DFT-r2SCAN run on Sr2Zn4Sn3Ge (space group P-4m2) finished: free-carrier plasma energy without interband screening = 4.81 eV, lowest principal unscreened plasma frequency = 1.82 eV, lowest plasmon energy ħω_pl = 12.43 eV, opaque-surface solar absorptance α_sol = 43 %, luminous transmittance of a 10 nm thick film = 16 %, width of the energy range where the principal components of Re ε differ in sign = 0.43 eV
DFT-r2SCAN run on VRh3Ga2 (space group P4/mmm) finished: Rh–Ga nearest-neighbor distance = 2.58 angstrom, V–Rh nearest-neighbor distance = 2.67 angstrom
DFT-r2SCAN run on ScVP (space group P4/nmm) finished: L* = 76, CIELAB red-green coordinate a* = 3, b* (CIELAB color) = 6, chroma C* = 7
DFT-r2SCAN run on ErHPo (space group P-6m2) finished: in-plane (ab) electron effective mass = 0.43 m0, c-axis electron effective mass = 0.26 m0
r²SCAN+rVV10 run on Pb6O4(BO3)(NO3) (space group Pmmn) finished: mean Pb Bader volume = 24.7 Å3, mean B Bader volume = 1.8 Å3, mean N Bader volume = 5.6 Å3, mean O Bader volume = 14.7 Å3
r²SCAN+rVV10 run on C9H4BrNS3 (space group C2/c) finished: electron occupation of the 2p subshell per carbon atom = 2.7, C 2p-band center vs. VBM (occupied states) = -5.29 eV, electron occupation of the 1s subshell per hydrogen atom = 0.7, H 1s-band center vs. VBM (occupied states) = -6.75 eV, electron occupation of the 2p subshell per nitrogen atom = 3.5, N 2p-band center vs. VBM (occupied states) = -4.29 eV
DFT-r2SCAN run on CaLaMgAl (space group F-43m) finished: mean Ca Bader volume = 15.9 Å3, mean La Bader volume = 29.7 Å3, mean Mg Bader volume = 26.1 Å3, mean Al Bader volume = 42.4 Å3
DFT-r2SCAN run on NaSn2 (space group C2/m) finished: stiffness coefficient c46 = 0.0 GPa
DFT-r2SCAN run on La3PtCu3 (space group Imm2) finished: mean La Bader volume = 24.9 Å3, mean Pt Bader volume = 26.1 Å3, mean Cu Bader volume = 22.1 Å3
DFT-r2SCAN run on BaPdIn5 (space group P4/mmm) finished: real permittivity ε′ at 633 nm = -17, imaginary part of the dielectric constant at a wavelength of 633 nm = 18
DFT-r2SCAN run on WAl (space group Fd-3m) finished: N(EF) = 0.18 per eV per atom
DFT-HSE06 run on CsAgPaTe3 (space group P2_1/m) finished: theoretical lowest direct bandgap = 1.51 eV
DFT-r2SCAN run on BaNi4Ga6 (space group P-6m2) finished: formation energy from the elements = -0.34 eV per atom
r²SCAN shifted to the HSE06 gap run on K2TeF7 (space group C2/c) finished: refractive index n (λ → ∞) = 1.58, electronic contribution to the dielectric constant = 2.50, n(589 nm) = 1.38, Δn (long-wavelength limit) = 0.063, 589 nm birefringence = 0.107, threshold energy for direct absorption of 1 per micrometer = 1.70 eV
DFT-r2SCAN run on β-thulium disilicate finished: bulk modulus (K) = 156 GPa
DFT-r2SCAN run on LaIr2Sn2 (space group P2_1/m) finished: stiffness coefficient c11 = 164 GPa, stiffness coefficient c12 = 94.0 GPa, stiffness coefficient c13 = 112 GPa, stiffness coefficient c22 = 167 GPa, stiffness coefficient c23 = 126 GPa, stiffness coefficient c33 = 155 GPa
DFT-r2SCAN run on Ag3Sc3SnSe8 (space group R-3m) finished: electron occupation of the 4p subshell per selenium atom = 4.8, centroid of the occupied Se 4p PDOS (EF = 0) = -2.62 eV
r²SCAN+rVV10 run on C11H20N2O4 (space group P-1) finished: formation energy from the elements = -0.27 eV per atom
DFT-r2SCAN run on SrPd3Tl2 (space group P6/mmm) finished: R(450 nm) = 53 %, R(550 nm) = 63 %, R(633 nm) = 59 %, R(650 nm) = 60 %
DFT-r2SCAN run on LiBaPuO5 (space group C2/c) finished: Pu–O nearest-neighbor distance = 1.92 angstrom, Li–O nearest-neighbor distance = 2.00 angstrom, Ba–O nearest-neighbor distance = 2.58 angstrom
DFT-HSE06 run on Mg(BH4)2 (magnesium borohydride) (space group F222) finished: theoretical lowest direct bandgap = 7.73 eV, theoretical fundamental gap including spin–orbit effects = 7.73 eV
DFT-r2SCAN run on AgInF6 (space group R-3) finished: Vzz(Ag) = -0.027 ×10²¹ V/m², Ag quadrupolar asymmetry parameter ηQ = 0.00, Vzz(In) = -1.26 ×10²¹ V/m², In quadrupolar asymmetry parameter ηQ = 0.00, magnitude of the In quadrupole coupling constant = 23.5 MHz, highest NQR transition frequency for In = 3.92 MHz
DFT-HSE06 run on SrCaCoF6 (space group P-31c) finished: theoretical VBM–CBM gap = 5.26 eV
r²SCAN+rVV10 run on SnS (space group P-1) finished: modulus of rigidity = 18.6 GPa, tensile modulus = 43.1 GPa, Poisson's coefficient ν = 0.16, theoretical density = 5.05 g cm⁻³, bulk modulus (K) = 20.2 GPa, universal anisotropy index A^U = 0.65; vs experiment: SnS (Pnma): shear modulus 23.1 GPa (at room temperature, from the speeds of sound, on a sintered polycrystal), Young's modulus 39.6 GPa (ultrasonic pulse echo), Poisson's ratio 0.37 (ultrasonic pulse echo), bulk modulus 36.6 GPa (synchrotron powder XRD under pressure); SnS (orthorhombic, Pnma): density 5.22 g/cm³ (298 K)
r²SCAN+rVV10 run on (H3O)F (space group Pnma) finished: E(VB) − E(VB−1) = 0.00 eV
DFT-r2SCAN run on LaCeNi2Ge4 (space group Amm2) finished: N(EF) = 0.57 per eV per atom
DFT-r2SCAN run on Nb3WS6 (space group P6_322) finished: electron occupation of the 4d subshell per niobium atom = 4.2, centroid of the occupied Nb 4d PDOS (EF = 0) = -3.71 eV, electron occupation of the 5d subshell per tungsten atom = 5.0, centroid of the occupied W 5d PDOS (EF = 0) = -3.32 eV, electron occupation of the 3p subshell per sulfur atom = 4.4, centroid of the occupied S 3p PDOS (EF = 0) = -4.88 eV
DFT-r2SCAN run on NbPd12Cu3 (space group P4/mmm) finished: L* = 84, CIELAB red-green coordinate a* = 2, b* (CIELAB color) = 6, chroma C* = 7
r²SCAN+rVV10 run on Sn2As2Se5 (space group P-3m1) finished: conduction-band effective mass = 0.27 m0
r²SCAN+rVV10 run on Cs2Li2NpSe4 (space group C2/m) finished: Vzz(Cs) = -6.66 ×10²¹ V/m², Cs quadrupolar asymmetry parameter ηQ = 0.07, magnitude of the Cs quadrupole coupling constant = 0.552 MHz, highest NQR transition frequency for Cs = 0.118 MHz, Vzz(Li) = -0.046 ×10²¹ V/m², Li quadrupolar asymmetry parameter ηQ = 0.77
DFT-r2SCAN run on La21Mn8Sn7C12 (space group Fm-3m) finished: average Bader charge of La = 1.43 e, average Bader charge of Mn = 0.49 e, average Bader charge of Sn = -2.00 e, average Bader charge of C = -1.66 e
DFT-r2SCAN run on Sr3SbO6 (space group R-3) finished: Sb–O nearest-neighbor distance = 1.98 angstrom, Sr–O nearest-neighbor distance = 2.44 angstrom